First-principles data

Q: What does PET-OMat-S (machine-learned potential) give for intermetallic Ca₄Pt₄AlCd [Pmmm]?
A: The E_f is -0.89 eV atom⁻¹.

Q: What does r2SCAN+D3(BJ) give for As₂Br₂SeTe [Cm] (remark: doubtful: it includes the strain energy of another functional's geometry)?
A: The relative energy vs. the Pm ordering with 46% heteroatomic pairs is 115.9 meV per atom.

Q: What does DFT-r2SCAN give for intermetallic CoPt₂Ni₈ [C2/m]?
A: The magnetic moment per atom is 0.77 μB/atom.

Task: estimate the DFT-PBEsol result for Cl₄HLi₅ [I4/mmm].
Answer: atomic volume 15.1 Å3/atom

Task: estimate the DFT-HSE06 result for Pb₂AlNbO₆ (lead aluminum niobium oxide) [Fm3̄m] (on the lattice of Ba2AlNbO6).
Answer: calculated minimum direct energy gap 3.788 eV, direction-averaged hole mass m_h (harmonic mean) 0.448 m_e, VRH shear modulus G 82.16 GPa, Young's modulus (Voigt–Reuss–Hill average) 209.2 GPa, stiffness matrix element C11 225.5 GPa and stiffness matrix element C12 118.2 GPa

Q: What does PET-MAD-S 1.6 (machine-learned potential) give for HgCu5 [Amm2] (remark: without LO-TO splitting)?
A: The highest-frequency Γ mode without LO–TO splitting is 220 cm-1.

Task: estimate the HSE06+D3(BJ) result for C₁₄H₁₄N₄S₆ [P1̄].
Answer: calculated bandgap energy 1.25 eV

Q: What does DFT-r2SCAN give for intermetallic NbRh [Pmma]?
A: The E_f is -0.43 eV atom⁻¹.

Task: estimate the PET-MAD-S 1.6+D3(BJ) (machine-learned potential) result for Mg₁₄O₂₄Si₅ [Pbam].
Answer: atomic volume 9.6 Å3/atom
In experiments on it, the volume is 9.72 Å³/atom (diffraction).

Q: What does SevenNet-0 (machine-learned potential) give for Ba₃In₂O₅Se [P4/mmm]?
A: The K_0 is 66 GPa.

Q: What does PET-OMat-S (machine-learned potential) give for intermetallic Zr₂FeIn [P4/mmm]?
A: The E_f is -0.23 eV atom⁻¹.

Q: What does SOGGA give for Ba2SnGeO6 [P4/mmm] (remark: doubtful: it includes the strain energy of another functional's geometry)?
A: The E_f is -2.28 eV atom⁻¹.

Task: estimate the vdW-DF result for LaZn4 [Cmcm] (+5.4% shear strain between [001] and [100]).
Answer: calculated bandgap energy 0.00 eV

Q: What does PET-OMat-S (machine-learned potential) give for As₃In₅N₂ [R3m]?
A: The atomic volume is 23.7 Å3/atom.

Q: What does DFT-r2SCAN give for intermetallic LuY₂Fe₉ [R3̄m]?
A: The density of states within about 0.4 eV of the Fermi energy is 0.732 states/eV per atom, the spin polarization near the Fermi level is -49.46 % and the largest single-site spin moment (m_max) is 2.467 Bohr magnetons.

Q: What does DFT-HSE06 give for intermetallic CoMn [P4/mmm]?
A: The spin polarization near the Fermi level is 5.79 % and the largest single-site spin moment (m_max) is 4.410 Bohr magnetons.

Q: What does PET-MAD-S 1.6 (machine-learned potential) give for ordered Al₀.₂Ga₀.₈P₀.₂As₀.₈ [R3m]?
A: The E_f is -0.49 eV atom⁻¹.

Q: What does DFT (LDA) give for MoS₂TaTe₂ [P6̄m2] (remark: doubtful: it includes the strain energy of another functional's geometry)?
A: The E_f is -0.75 eV atom⁻¹.

Q: What does DFT-HSE06 give for PbZrO₃ (lead zirconium oxide) [Amm2] (-0.75% uniaxial strain along [001])?
A: The effective mass of electrons is 0.34 m_e.

Task: estimate the SG4 result for TeO3 [R-3c] (-1.6% uniaxial strain along [0001]).
Answer: effective mass of electrons 0.52 m_e

Task: estimate the r2SCAN-L result for InSb₂Sn [P4/mmm] (-3% biaxial strain in the (001) plane) (remark: doubtful: the k-mesh, or the interpolation on it, may be too coarse).
Answer: density of states within about 0.2 eV of the Fermi energy 0.478 states/eV per atom and average v_F 9.151 10⁵ m/s

Q: What does rVV10 give for C4H6Cl10Ge4 [P-1] (+0.5% uniaxial strain along [010])?
A: The atomic volume is 19.0 Å3/atom.

Task: estimate the r2SCAN+D4 result for C₁₄H₁₂N₂O₄ [P1̄].
Answer: E_f -0.30 eV atom⁻¹

Task: estimate the DFT-HSE06 result for Ag₄CuCl₅ (silver copper chloride) [R3m] (+1.6% biaxial strain in the (0001) plane).
Answer: calculated bandgap energy 2.10 eV

Q: What does DFT-HSE06 give for CO [F-43m] (remark: doubtful: it includes the strain energy of another functional's geometry)?
A: The total energy with respect to the P213 structure is 3077 meV per atom.

Q: What does Stillinger-Weber (force field) give for ordered ZnS₀.₂₅Te₀.₇₅ [R3m]?
A: The VRH shear modulus G is 28.85 GPa, the Young's modulus (Voigt–Reuss–Hill average) is 76.67 GPa, the stiffness matrix element C11 is 128.1 GPa, the stiffness matrix element C12 is 63.07 GPa, the stiffness matrix element C13 is 47.76 GPa and the stiffness matrix element C33 is 105.5 GPa.

Q: What does DFT (LDA) give for C2H7N3O2 [P-1] (at 3 GPa)?
A: The calculated bandgap energy is 3.40 eV.

Task: estimate the TPSS result for Ge₇Si₂Sn₃ [Cm].
Answer: calculated bandgap energy 0.00 eV

Q: What does DFT-r2SCAN give for KSbF4 [C2]?
A: The K_0 is 20 GPa.

Task: estimate the DFT-HSE06 result for SrMg2O3 [Immm].
Answer: atomic volume 12.2 Å3/atom

Q: What does DFT-r2SCAN give for Al₃As₅BIn [R3m] (+1.5% shear strain between [11-20] and [1-100])?
A: The calculated bandgap energy is 0.00 eV.

Q: What does GFN1-xTB (tight binding) give for diamond-cubic Ge [Fd-3m]?
A: The VRH shear modulus G is 32.60 GPa, the Young's modulus (Voigt–Reuss–Hill average) is 84.54 GPa, the stiffness matrix element C11 is 103.6 GPa, the stiffness matrix element C12 is 52.19 GPa, the stiffness matrix element C44 is 38.20 GPa and the ν (Hill average) is 0.297.
Measurements on it find a shear modulus of 56.6 GPa (diamond, isotropic polycrystal average), a Young's modulus of 130 GPa, a C11 of 126 GPa (cubic, single crystal), a C12 of 48 GPa (cubic, single crystal, 298 K), a C44 of 67 GPa (diamond, single crystal) and a Poisson's ratio of 0.28.